First-principles data

crystal & space group & system & functional & result & observed \\
\hline
ordered Hf0.5Zr0.5SeTe & P2/m & under uniaxial strain of +2.4% in the [001] direction & r²SCAN+D3(BJ) & longest distance from Te to its first shell of neighbours 2.918 Å; mean transverse strain -0.419 % & - \\
B2 RbBr & - & - & r2SCAN & volume 35.2 Å³/atom & RbBr (Fm-3m): volume 40.65 Å³/atom (diffraction) \\